{"compound": "HfZrSnN", "space_group": "P-6m2, hexagonal", "method": "DFT-r2SCAN", "volume [Å³/atom]": 17.0}
{"compound": "Ti3Rh4In", "space_group": "R-3m", "method": "DFT-r2SCAN", "volume [Å³/atom]": 15.4}
{"compound": "HfIrGa", "space_group": "Pnma, orthorhombic", "method": "DFT-r2SCAN", "volume [Å³/atom]": 16.9}
{"compound": "Ti4SnC2P", "space_group": "P-6m2, hexagonal", "method": "DFT-r2SCAN", "volume [Å³/atom]": 13.8}
{"compound": "Yb2CoOsO6", "space_group": "P-1", "method": "r2SCAN+U", "volume [Å³/atom]": 11.7}
{"compound": "GdI2Cl", "space_group": "C2/m, monoclinic", "method": "r2SCAN+rVV10", "volume [Å³/atom]": 40.8}
{"compound": "rock-salt promethium nitride", "method": "DFT-r2SCAN", "volume [Å³/atom]": 16.6}
{"compound": "SrCo4Ga8", "space_group": "I4/mmm, tetragonal", "method": "DFT-r2SCAN", "volume [Å³/atom]": 14.9}
{"compound": "Mg5ZnSn", "space_group": "P4/mmm", "method": "DFT-r2SCAN", "volume [Å³/atom]": 21.7}
{"compound": "AgCrTiS4", "space_group": "Cm, monoclinic", "method": "DFT-r2SCAN", "volume [Å³/atom]": 18.9}
{"compound": "Sc4AgGaAl2", "space_group": "R-3m, rhombohedral", "method": "DFT-r2SCAN", "volume [Å³/atom]": 19.4}
{"compound": "La2Co14B", "space_group": "P42/mnm", "method": "DFT-r2SCAN", "volume [Å³/atom]": 13.1}
{"compound": "K2TlUTe4", "space_group": "P2/m, monoclinic", "method": "r2SCAN+rVV10", "volume [Å³/atom]": 36.8}
{"compound": "La2Co3NiAs4", "space_group": "P-4m2", "method": "DFT-r2SCAN", "volume [Å³/atom]": 16.8}
{"compound": "NaLiCoCl4", "space_group": "C2, monoclinic", "method": "r2SCAN+U+rVV10", "volume [Å³/atom]": 22.2}
{"compound": "Rb2LiPBr6", "space_group": "Fm-3m", "method": "r2SCAN+rVV10", "volume [Å³/atom]": 28.9}
{"compound": "RbCaTiCl6", "space_group": "C2/c", "method": "r2SCAN+U+rVV10", "volume [Å³/atom]": 30.6}
{"compound": "Ca3Fe2O6", "space_group": "I4/mmm, tetragonal", "method": "r2SCAN+U", "volume [Å³/atom]": 12.5}
{"compound": "Ca2AuZn2P3", "space_group": "P6_3/mmc, hexagonal", "method": "DFT-r2SCAN", "volume [Å³/atom]": 19.9}
{"compound": "AgTi4S8", "space_group": "F-43m", "method": "DFT-r2SCAN", "volume [Å³/atom]": 20.0}
{"compound": "ZnV2O6", "space_group": "Amm2", "method": "DFT-r2SCAN", "volume [Å³/atom]": 14.8, "experiment": "ZnV2O6 (C2): volume = 11.07 Å³/atom (diffraction)"}
{"compound": "Cs2Co3(N3)8", "space_group": "P2_1/c, monoclinic", "method": "DFT-r2SCAN", "volume [Å³/atom]": 15.8, "experiment": "volume = 16.21 Å³/atom (diffraction)"}
{"compound": "RbCu3O2", "space_group": "P-3m1, trigonal", "method": "DFT-r2SCAN", "volume [Å³/atom]": 19.4}
{"compound": "RbMn5S8", "space_group": "P1, triclinic", "method": "DFT-r2SCAN", "volume [Å³/atom]": 20.0}
{"compound": "K4Pu3SbTe8", "space_group": "R-3m, rhombohedral", "method": "r2SCAN+rVV10", "volume [Å³/atom]": 36.2}
{"compound": "Rb3Pu3SnSe8", "space_group": "R-3m, rhombohedral", "method": "r2SCAN+rVV10", "volume [Å³/atom]": 32.8}
{"compound": "Ti2Ge", "space_group": "P63/mmc", "method": "DFT-r2SCAN", "volume [Å³/atom]": 15.6}
{"compound": "C26H10F2N4S2", "space_group": "P-1", "method": "r2SCAN+rVV10", "volume [Å³/atom]": 10.9, "experiment": "volume = 11.63 Å³/atom (298 K, diffraction)"}
{"compound": "NbFeGe2", "space_group": "P4/nmm, tetragonal", "method": "DFT-r2SCAN", "volume [Å³/atom]": 15.3}
{"compound": "WNi2", "space_group": "Immm, orthorhombic", "method": "DFT-r2SCAN", "volume [Å³/atom]": 12.1}
{"compound": "La2Co3RuSi4", "space_group": "P-4m2, tetragonal", "method": "DFT-r2SCAN", "volume [Å³/atom]": 16.6}
{"compound": "Sc4Ag3In", "space_group": "R-3m", "method": "DFT-r2SCAN", "volume [Å³/atom]": 20.6}